Calculated properties

Au4Pd3 (I4/mmm, #139); DFT-PBEsol; formation energy: -0.06 eV/atom
BaS3 (Aea2, #41); DFT-r2SCAN; calculated band gap: 1.40 eV [measured: BaS3 (P-421m): band gap 2.51 eV (nanostructure, diffuse reflectance)]
MgAs2P2 (P2_1/c, #14); DFT-HSE06; mean distance from P to its 2 nearest neighbours: 2.276 Å; mean distance from As to its 2 nearest neighbours: 2.307 Å
Sc4HfZrN4 (C2/m, #12); DFT-PBEsol; density of states within about 0.4 eV of the Fermi level: 0.470 states/eV per atom; shear modulus (Hill average): 110.0 GPa; Young's modulus (Hill average): 270.1 GPa; highest zone-centre vibration of the computed cell: 539.5 cm⁻¹; energy of mixing from Sc2ZrN2 and Sc2HfN2 in the Immm structure: 0.030 meV/atom; Poisson's ratio (Hill average): 0.228
RuWCN (I41md), on the lattice of TiWCN; DFT-HSE06; density of states within about 0.2 eV of the Fermi level: 0.587 states/eV per atom
AgAuIn2 (Amm2); r2SCAN+SOC; formation energy: -0.14 eV/atom
ordered Mg0.2Cd0.8Se (R3m, #160), -1.2% biaxial strain in the (0001) plane; DFT-HSE06; lowest optical phonon at the zone centre (negative if imaginary): 25.39 cm⁻¹
GaSeBr (P21/m); HSE06+D3; calculated band gap: 2.98 eV
Li2SnO3 (Cmmm), -1.2% uniaxial strain along [100]; DSH; calculated band gap: 5.92 eV
Cs3NbSe3Te (R3m); DFT-HSE06; electron effective mass: 1.07 m_e
YSc2S3 (P-3m1, #164); PET-OMat-S (machine-learned potential); volume: 18.9 Å³/atom
CuAuSn (I4/mmm, #139), +0.5% biaxial strain in the (001) plane; DFT-HSE06; calculated band gap: 0.00 eV
YCuTe2O8 (P-1, #2); DFT-PBEsol; elastic Debye temperature: 370.1 K
W3SiGe5 (C2, #5), +1.8% shear strain between [001] and [010]; PET-MAD-S 1.6 (machine-learned potential); lowest optical phonon at the zone centre (negative if imaginary): 120.0 cm⁻¹
CdHg2Zn2S5 (I-4m2); DFT-PBEsol; elastic Debye temperature: 226.3 K
AgSc2AsSe2 (I-4m2), +3% uniaxial strain along [100], other dimensions held; DFT-r2SCAN; calculated smallest direct gap: 1.845 eV
CaRh3SiGe (P-6m2, #187); DFT-HSE06; volume: 16.5 Å³/atom
MgScZnPt (P4mm, #99); DFT-PBEsol; density of states within about 0.2 eV of the Fermi level: 0.519 states/eV per atom; shear modulus (Hill average): 36.67 GPa; Young's modulus (Hill average): 96.20 GPa; elastic constant C11: 107.8 GPa; elastic constant C12: 81.22 GPa; elastic constant C13: 72.10 GPa
RhPt5 (Cmmm, #65), -1.5% biaxial strain in the (010) plane; DFT-HSE06; density of states within about 0.2 eV of the Fermi level: 1.246 states/eV per atom; energy relative to the unstrained cell: 6.880 meV/atom; mean in-plane stress, positive in tension: -5.145 GPa
stannite Cu2CdSiTe4, +3% biaxial strain in the (110) plane, other dimensions held; DFT-PBEsol; energy relative to the unstrained cell: 18.55 meV/atom; mean in-plane stress, positive in tension: 3.393 GPa
AuCu2Sn (I-4m2, #119); DFT-r2SCAN; resistivity times mean free path, ρλ (along c): 11.20 10⁻¹⁶ Ω m²
RbBiIn2Cl6 (R3, #146); DFT-PBEsol; static dielectric constant: 14.2
Cu2HgGeS3Te (Cm, #8); DFT-r2SCAN (remark: doubtful: the gap is so narrow that the bands may be inverted); hole mass (harmonic mean over directions): 0.792 m_e
B2NP (P3m1, #156); DFT-r2SCAN; volume: 8.8 Å³/atom